Computed values

Calculations on a two-dimensional (2D) nanosheet of CdI2-type MgI2 (P-3m1) (number of layers: 1) with PBE+D3 yield an electron affinity of 2.74 eV.

Calculations on the neutral nitrogen interstitial (N(i)) in IrMo (P-6m2) (36-atom cell, Mo-rich growth conditions) with MACE-MPA-0 (machine-learned potential) yield a formation enthalpy of 1.13 eV.

Calculations on the (11-20) face of AlInAsSb (R3m) (4.4 Å slab) with DFT (PBE) yield a mean nearest-neighbour distance of 2.554 Å, a film thickness t from the outermost nuclear positions of 3.197 Å and a minimum distance between any two atoms of 2.429 Å.

Calculations on Pd3Co4 (C2/m) with EAM (force field) yield a Hill-averaged shear modulus G_H of 54.72 GPa, a Young's modulus E in the Hill approximation of 149.5 GPa and a Poisson's ratio (Hill) of 0.366.

Calculations on W substituting for Nb in A15 Nb3Al (Pm-3n) (1 in 24) with LAK (remark: doubtful: it includes the strain energy of another functional's geometry) yield a substitutional energy of 0.34 eV.

With DFT (PBEsol), we obtain for the (010) face of Sn8AuPd (C222) (17.4 Å slab) a mean nearest-neighbour distance of 2.774 Å, a film thickness t from the outermost nuclear positions of 14.28 Å and a minimum distance between any two atoms of 2.727 Å.

Experimentally, the (110) surface of Mo (Im-3m) has a work function of 4.95 eV ((110) face). Calculations on the (110) face of Mo (8.9 Å slab) with DFT (PBE) yield a work function Φ of 4.60 eV.

With PBE+D3(BJ), we obtain for a neutral cadmium-site vacancy (V(Cd)) (site 1 of 2) in Zn2CdSe3 (P3m1) (supercell size: 48 atoms) a maximum atom-resolved spin moment of 0.001 Bohr magnetons.